Simulation summary

formula; space group; system; functional; remark; result; observed
TiSi; Cmmm, no. 65; (010)-oriented surface, slab thickness = 10.3 Å; revPBE; -; density of states within about 0.2 eV of the Fermi energy 0.699 states/eV per atom; -
Zr2Sn2S7Se; P3m1, no. 156; Sb incorporated on the Sn sublattice (site 1 of 2), doped with 25% antimony; HSEsol; doubtful: the moment doesn't fit the electron count, so bands are partly filled on this k-mesh; "theoretical energy gap between occupied and unoccupied states 0.000 eV; total spin moment per cell 0.625 μB; largest local magnetic moment (spin contribution) 0.153 μB"; -
D022 VNi3; -; (100)-oriented surface, slab thickness = 5.2 Å; DFT-r2SCAN; -; density of states within about 0.2 eV of the Fermi energy 1.359 states/eV per atom; -
La4Ti3O12; R-3, no. 148; neutral Ti-on-La antisite (9-fold site), 38-atom supercell, referenced to the pure elements; DFT-PBE; -; E_form 3.26 eV; -
TaSe2; P6_3/mmc, no. 194; 2D slab, layer count 3; optB88-vdW; -; WF 5.57 eV; TaSe2 (P63/mmc): work function 5.5 eV (film, 4 layers, in-situ ultraviolet photoemission)
permingeatite (Cu3SbSe4); -; (100)-oriented surface, slab thickness = 14.3 Å; MACE-MPA-0 (machine-learned potential); -; surface energy σ 0.47 J/m^2; -
Hf2CN; P2/m; neutral Hf vacancy (site 4 of 4), 24-atom cell, from the pure elements; DFT-PBEsol; -; E_form 6.66 eV; -
YScAl4N6; Cm; -; DFT-PBE; -; volume per atom 10.2 Å^3/atom; -
MgIn2Sb; Cm; -; DFT-PBEsol; without LO-TO splitting; maximum zone-center phonon frequency (no LO-TO splitting) 232 1/cm; -
Na2CdSiO4; Pmm2, no. 25; -; DFT-PBEsol; -; volume per atom 10.9 Å^3/atom; -
Y2Hf2O7; C2/m, no. 12; neutral Hf vacancy defect, 33-atom supercell, referenced to the pure elements; DFT-r2SCAN; doubtful: it includes the strain energy of another functional's geometry; E_form 17.75 eV; -
MgCdZnO3; P1; N substituting for O (next to 1 Cd and 3 Mg), 1 in 12; DFT-PBE; doubtful: it includes the strain energy of another functional's geometry; substitutional energy 5.10 eV; -
rock-salt SnSe; Fm-3m; -; DFT-PBE; doubtful: it includes the strain energy of another functional's geometry; heat of formation -0.42 eV atom⁻¹; SnSe (Pnma): formation enthalpy -21.7 kcal/mol (298 K, hot-zone calorimetry)
zinc-blende AlAs; F-43m; (110) surface, 8.1 Å film; rSCAN; -; EA 4.20 eV; AlAs (F-43m): electron affinity 3.5 eV (300 K)
MnAl6; Cmcm; Co substituting for Mn, 1 in 4; SCAN; -; density of states within about 0.4 eV of the Fermi energy 0.294 states/eV per atom; -
CrSi2; I4/mmm, no. 139; neutral H interstitial, 27-atom host supercell; DFT-PBEsol; -; density of states within about 0.4 eV of the Fermi energy 0.185 states/eV per atom; -
Ba2ScTaS6; R-3; (11-20) surface, 7.1 Å film; DFT-PBE; -; theoretical energy gap 1.55 eV; -
PdTeSe; P3m1; -; DFT-PBEsol; -; density of states within about 0.4 eV of the Fermi energy 0.414 states/eV per atom; -
Co2B; I4/mcm; (101) surface, 7.9 Å film; DFT (LDA); -; theoretical energy gap 0.00 eV; bulk Co2B (I4/mcm): band gap 0 eV (a metal, no gap)
Ga2TeSe; R3m; sheet, 3 layers; SCAN; -; theoretical minimum direct band gap 0.798 eV; GaTe0.5Se0.5 (alloy, monoclinic, C2/m): band gap 1.8 eV (nanostructure, photoluminescence)
NaMg4Sc; F-43m; -; DFT-PBEsol; -; lattice parameter a 8.401 Å; -
In2GaAsSb2; P3m1; (11-20) surface, 8.8 Å film; DFT-PBEsol; -; ionisation energy 4.66 eV; -
Ga2SeS; Pmn2_1, no. 31; -; DFT-r2SCAN; -; volume per atom 24.4 Å^3/atom; -
inverse spinel Cd2SnO4; Imma; F substituting for O (next to 3 Cd and 1 Sn), 1 in 16; SevenNet-0 (machine-learned potential); -; substitutional energy -0.97 eV; -
IrCuAl4; I422, no. 97; (100)-oriented surface, slab thickness = 6.0 Å; DFT-PBEsol; -; surface energy σ 1.74 J/m^2; -
ThCu2; P6/mmm, no. 191; -; DFT-r2SCAN; -; density of states within about 0.4 eV of the Fermi energy 0.680 states/eV per atom; -
Ba2ScTaO6; Amm2, no. 38; neutral O vacancy defect (next to 1 Ta), 30-atom supercell, referenced to the pure elements; MACE-MPA-0 (machine-learned potential); -; E_form 6.10 eV; -
niccolite (NiAs); -; (10-10)-oriented surface, slab thickness = 15.6 Å; DFT-PBEsol; -; surface energy σ 1.03 J/m^2; -
W3Mo; Immm, no. 71; (010)-oriented surface, slab thickness = 9.0 Å; DFT-PBE; -; surface energy σ 3.14 J/m^2; -
Zr5SiSb3; P63/mcm; -; DFT (LDA); -; volume per atom 19.9 Å^3/atom; -
Co4AlFe3; Im-3m; -; DFT (LDA); -; net magnetization 1.64 μ_B/atom; -
C54 TiGe2; Fddd, no. 70; (001)-oriented surface, slab thickness = 10.9 Å; DFT-PBE; -; WF 4.04 eV; -